Simulation summary

When γ-Ge3N4 is calculated with GGA-PBEsol, the crystal density is 6.484 g/cm3, the average nearest-neighbour interatomic distance is 1.930 Å, the lattice parameter a is 8.248 Å and the Ge–neighbour distance averaged over the 4 closest atoms is 1.965 Å. As measured, it has a density of 6.57 g/cm³ (γ, spinel) and a = 8.213 Å (powder, X-ray diffraction).